First-principles data

At the GGA-PBE level, a (111) film of PtFe3 (about 8 Å thick, with Au for the outermost Pt) shows a density of states within about 0.2 eV of the Fermi level of 1.092 states/eV per atom, a spin polarisation near the Fermi level of -67.76 % and a largest spin moment on one atom of 2.719 μB.

According to MS2, ordered K1.5Na0.5TeO3 (P-3) (remark: doubtful: it includes the strain energy of another functional's geometry) has an energy of mixing from K2TeO3 and Na2TeO3 in the P-3 structure of 12.15 meV/atom.

According to GGA-PBE, neutral O_{i} in GaInNAs (P3m1) (36-atom cell) has a largest shift of a host atom of 0.401 Å.

According to GGA-PBEsol, the (10-10) surface of Mg10CdPb (P-62m) (14.3 Å film) (remark: doubtful) has a density of states within about 0.2 eV of the Fermi level of 0.412 states/eV per atom.

At the revPBE+D3(BJ) level, neutral V_{Zn} in ZnGePAs (R3m) (28-atom cell) shows a density of states within about 0.4 eV of the Fermi level of 0.197 states/eV per atom.

According to PBE+rVV10L, the (001) surface of rock-salt BaSe (Fm-3m) (16.4 Å film) (remark: doubtful: it includes the strain energy of another functional's geometry) has a surface energy of 0.38 J/m².

At the HSE06@PBE level, alpha-quartz silicon dioxide (0001) (9.1 Å film) shows an ionization energy of 9.73 eV. In the lab, SiO2 (amorphous) shows an ionisation energy of 9.4 eV.

At the PBE+D3(BJ) level, CuGaBr4 (copper gallium bromide) (P2/m) shows a volume of 24.7 Å³ per atom.

According to GGA-PBEsol, Ni2GeNb (100) (Pmmn) (4.0 Å film) (remark: doubtful: it includes the strain energy of another functional's geometry) has a surface energy of 2.31 J/m².

At the GGA-PBE level, neutral Ag_{Al} (next to 12 Al) in Al-Ag compound AlAg (P4/mmm) (24-atom cell) (remark: doubtful) shows a density of states within about 0.4 eV of the Fermi level of 0.318 states/eV per atom.

According to PBE+D3, the (110) surface of zinc-blende SnC (F-43m) (7.1 Å film, hydrogen-capped) has a calculated band gap of 2.19 eV.

At the GGA-PBE level, the (010) surface of Ca4CTeI2 (C2/m) (10.4 Å film) shows a mean distance to the nearest neighbour of 2.693 Å, a distance between the film's outermost nuclei of 8.838 Å and a shortest distance between two atoms of 2.196 Å.

According to r²SCAN, In_{Cd} in ordered Mg0.5Cd0.5S (R-3m) (1 in 7) has a lattice constant a of 3.777 Å, a lattice constant c of 18.56 Å, a mean distance from the doped site to its 6 nearest neighbours of 2.723 Å and a change in volume per atom of 0.649 %.

According to GGA-PBEsol, a nanosheet of Sn3HfS6Se2 has an ionization energy of 6.20 eV.

At the r²SCAN level, ordered Ta0.5Nb0.5C (P3m1) shows a density of states within about 0.4 eV of the Fermi level of 0.708 states/eV per atom.

At the GGA-PBE level, In9Al2GaAs12 (indium aluminum gallium arsenide) (Cm) shows a mean distance from Al to its 4 nearest neighbours of 2.554 Å and a mean distance from Ga to its 4 nearest neighbours of 2.571 Å.

According to GGA-PBE, tantala (010) (Cmmm) (13.1 Å film) has a calculated smallest direct gap of 1.998 eV. In experiments on bulk Ta2O5 (Amm2), the band gap is 4.0 eV (powder, diffuse reflectance).

At the rVV10 level, a sheet of ScGe2SbS5 (P3m1) (2 layers) (remark: doubtful) shows an ionization energy of 6.74 eV.

At the DFT-LDA level, a (110) thin film of gallium antimonide (about 9 Å thick, with As for the outermost Sb) shows an ionization energy of 4.93 eV.

At the GGA-PBE level, neutral V_{Ba} in Ba2PbSnO6 (barium lead tin oxide) (C2/m) (30-atom cell) shows a net spin moment of the cell of 1.999 μB and a largest spin moment on one atom of 0.141 μB.

At the DFT-LDA level, a (101) thin film of cobalt distannide (about 8 Å thick, with Bi for the outermost Sn) shows a density of states within about 0.2 eV of the Fermi level of 0.833 states/eV per atom.

At the r²SCAN level, Na3PN2O6 (010) (Imm2) (5.2 Å film) shows an electron affinity of 2.45 eV.

At the GGA-PBE level, Fe2CoNi (P4/mmm) shows a magnetic moment of 2.02 μB per atom.

At the GGA-PBE level, the (11-20) surface of Ru-Ir compound RuIr (R-3m) (9.4 Å film) (remark: doubtful: it includes the strain energy of another functional's geometry) shows a surface energy of 2.94 J/m².

According to PBE+D3(BJ), TlGaS2 (P3m1) has a formation energy of -0.40 eV per atom.

At the r²SCAN level, the (110) surface of MnPtSb (manganese platinum antimonide) (F-43m) (8.8 Å film) shows a magnetic moment of 1.39 μB per atom.

At the PBE0@PBE level, rocksalt potassium chloride (001) (18.7 Å film) shows an ionization energy of 7.67 eV. In experiments on KCl (Fm-3m), the ionisation energy is 8.6 eV (slow-electron absorption).

At the GGA-PBEsol level, a neutral Sn vacancy in a sheet of Sn2ZrPtS4Se4 (36-atom cell) shows an electron affinity of 5.19 eV.

According to PBE+D3, Na3Ba2SrP3 (sodium barium strontium phosphide) (Amm2) (remark: doubtful: the cell isn't fully relaxed) has a volume of 27.4 Å³ per atom.

According to GGA-PBE, a neutral K vacancy in KAgGeF6 (F-43m) (36-atom cell, from the pure elements) has a formation energy of 4.97 eV.

According to HSE06@PBE, Te_{I} in Cs2FI (P4/mbm) (1 in 8) has a calculated widest gap near the Fermi level of 2.080 eV, a calculated gap between filled and empty levels of 1.571 eV, a net spin moment of the cell of 1 μB and a largest spin moment on one atom of 0.316 μB.

According to HSE06@PBE, zincblende zinc sulphide (110) (F-43m) (11.6 Å film) has a calculated smallest direct gap of 3.407 eV. Measurements on bulk ZnS (zincblende, F-43m) find a band gap of 3.7 eV (300 K).